We ran GW (G₀W₀@HSE06) on BaSrAg₂As₂ (P-3m1, trigonal) and found that its computed minimum direct energy gap is 0.77 eV, its computed E_g^SOC is 0.72 eV and its computed SOC-corrected minimum direct gap is 0.72 eV.
When Cu2CdSiTe2Se2 (Fmm2) is calculated with GW (G₀W₀@r²SCAN), the computed minimum direct energy gap is 1.24 eV, the computed E_g^SOC is 1.16 eV and the computed SOC-corrected minimum direct gap is 1.16 eV.
We ran GW (G₀W₀@r²SCAN) on Zn3InGaO6 (R3m) and found that its computed minimum direct energy gap is 3.47 eV, its computed E_g^SOC is 3.45 eV and its computed SOC-corrected minimum direct gap is 3.45 eV. In the lab, Zn3InGaO6 (amorphous) shows an optical gap of 2.95 eV (298 K, nominal target composition, film Zn content differs, Tauc plot).
We ran GW (G₀W₀@r²SCAN) on chalcopyrite AgInS2 (I-42d) and found that its computed minimum direct energy gap is 1.71 eV, its computed E_g^SOC is 1.70 eV and its computed SOC-corrected minimum direct gap is 1.70 eV. In experiments on it, the band gap is 1.9 eV (chalcopyrite, direct, at unspecified low temperature, electroreflectance).
When KCuS (Pnma) is calculated with GW (G₀W₀@r²SCAN), the computed minimum direct energy gap is 3.54 eV, the computed E_g^SOC is 3.50 eV and the computed SOC-corrected minimum direct gap is 3.53 eV.
We ran GW (G₀W₀@r²SCAN) on Cu₂SiSeS₂ (Imm2, orthorhombic) and found that its computed minimum direct energy gap is 1.42 eV, its quasi-particle pole strength at the valence band top is 0.71, its CBM quasiparticle weight Z is 0.77, its computed E_g^SOC is 1.38 eV and its computed SOC-corrected minimum direct gap is 1.42 eV.
When Cu₂BeGeTe₄ (I-4, tetragonal) is calculated with GW (G₀W₀@HSE06), the computed minimum direct energy gap is 1.26 eV.
When lanthanum dititanate (La₂Ti₂O₇) (P2₁, monoclinic) (structure from r2SCAN relaxation) is calculated with G₀W₀@PBE, the computed minimum direct energy gap is 4.62 eV. In the lab, it shows a band gap of 3.8 eV (monoclinic perovskite).
We ran GW (G₀W₀@HSE06) on PbSnTe2 (P4/mmm) and found that its computed minimum direct energy gap is 0.38 eV.
We ran G₀W₀@HSE06 on CuSCN (Pbca) (on the r2SCAN structure) and found that its computed minimum direct energy gap is 4.48 eV. Measurements on CuSCN (rhombohedral beta-CuSCN, R3m) find a smallest direct gap of 3.84 eV (film, UV-vis absorption).
We ran G₀W₀@HSE06 on BaAg₂SnS₄ (I222, orthorhombic) (structure from r2SCAN relaxation) and found that its computed minimum direct energy gap is 2.67 eV.
When Au2SiS3 (Pnnm) is calculated with HSE06 hybrid DFT, the computed minimum direct energy gap is 2.08 eV.
We ran HSE06 hybrid DFT on Ca₂NbO₄ (Pbam, orthorhombic) and found that its computed minimum direct energy gap is 1.89 eV and its computed E_g^SOC is 1.87 eV.
We ran HSE06 hybrid DFT on Fe₃(AsO₄)₂(O₂)₄ (P-1, triclinic) and found that its computed minimum direct energy gap is 1.12 eV.
When CuCd₂InS₄ (I-42m, tetragonal) is calculated with GW (G₀W₀@r²SCAN), the computed minimum direct energy gap is 1.36 eV, the computed E_g^SOC is 1.35 eV and the computed SOC-corrected minimum direct gap is 1.35 eV.
When VTe (P4/nmm) is calculated with HSE06 hybrid DFT, the computed minimum direct energy gap is 0.95 eV.